First-principles data

Crystal  Symmetry  System  Method  Result  measured
B8 AlP  -  at a pressure of 4 GPa  r²SCAN  volume 15.5 Å³/atom  -
Zr3Ge  Pm-3m  -  HSE  density of states within about 0.2 eV of the Fermi level 0.638 states/eV per atom; mean Fermi velocity 4.376 10⁵ m/s  -
Pd2B  Pnnm  -  HSE  volume 12.6 Å³/atom  volume = 12.47 Å³/atom (diffraction)
In4AsBi3  P-43m  on the lattice of Ga4AsBi3  PBEsol+D3  density of states within about 0.2 eV of the Fermi level 0.035 states/eV per atom  -